Computed values

[PBEsol] B11 CuTi, at 3 GPa: density of electronic states g(E) within roughly 0.2 eV on either side of the Fermi level = 0.584 states/eV per atom, average vF = 3.861 10⁵ m/s, melting temperature = 1275 K; vs experiment: CuTi (P4/nmm) at ambient pressure: melting point = 1244 K (differential scanning calorimetry)
[LDA] O4SeTa2 (space group C2/m), at 6 GPa: density of electronic states g(E) within roughly 0.2 eV on either side of the Fermi level = 0.265 states/eV per atom